First-principles data

orthorhombic Cd1 Pb3 Se6 Sn2 (Cmmm) | DFT (r2SCAN) | electronic DOS in a window of about ±0.4 eV centered on the Fermi energy 0.048 states/eV per atom
tetragonal Pd1 Si2 Sr1 Zn1 (I-4m2), point defect Cu<sub>Zn</sub>, 1-in-5 replacement | DFT (PBE) | electronic DOS in a window of about ±0.4 eV centered on the Fermi energy 0.348 states/eV per atom
L12 Au3Ag (Pm-3m), Mg substituting for Ag, 1 in 8 | DFT (PBEsol) | electronic DOS in a window of about ±0.4 eV centered on the Fermi energy 0.300 states/eV per atom
monoclinic C5 Hf2 Nb1 Ta2 (C2/m) | DFT (PBEsol) | electronic DOS in a window of about ±0.4 eV centered on the Fermi energy 0.287 states/eV per atom
SrRuBi2 (C2/m), neutral Bi vacancy (8-fold site), 32-atom cell | DFT (r2SCAN) (remark: doubtful) | electronic DOS in a window of about ±0.4 eV centered on the Fermi energy 0.428 states/eV per atom
In (R-3m), neutral B interstitial, 27-atom cell | DFT (LDA) | electronic DOS in a window of about ±0.4 eV centered on the Fermi energy 0.398 states/eV per atom
trigonal Co1 Cu5 (P-3m1), point defect Pd<sub>Cu</sub> (site 1 of 3), with 20% palladium | DFT (PBEsol) | electronic DOS in a window of about ±0.4 eV centered on the Fermi energy 0.641 states/eV per atom | spin polarization near the Fermi level -47.10 % | total magnetic moment per cell 1.891 Bohr magnetons | largest local magnetic moment (spin contribution) 1.815 Bohr magnetons
orthorhombic Si4 Ta1 Ti3 (Pmmm), point defect Nb<sub>Ta</sub>, 1-in-4 replacement | DFT (LDA) | electronic DOS in a window of about ±0.4 eV centered on the Fermi energy 0.589 states/eV per atom
Ir | DFT (PBE) | electronic DOS in a window of about ±0.4 eV centered on the Fermi energy 1.000 states/eV per atom | isotropically averaged Drude plasma energy 10.46 eV | mean ρ<sub>0</sub> × λ over crystal directions 3.720 10⁻¹⁶ Ω m² [experiment: Ir (Fm-3m): product of resistivity and mean free path = 3.8 10⁻¹⁶ Ω m² (film, 295 K, by Fuchs' model, Fuchs-Sondheimer fit of resistivity against thickness)]
orthorhombic O8 Ti3 V1 (Cmmm) | DFT (PBEsol) (remark: doubtful) | electronic DOS in a window of about ±0.4 eV centered on the Fermi energy 0.289 states/eV per atom
tetragonal C1 Hf1 N1 Ti1 (P4/mmm), point defect Zr<sub>Hf</sub>, with 12.5% zirconium and +0.5% equibiaxial strain parallel to (001) in the ordered crystal's frame | DFT (PBE) | electronic DOS in a window of about ±0.4 eV centered on the Fermi energy 0.287 states/eV per atom
trigonal C1 N2 Ti3 (P-3m1) | DFT (PBE) | electronic DOS in a window of about ±0.4 eV centered on the Fermi energy 0.373 states/eV per atom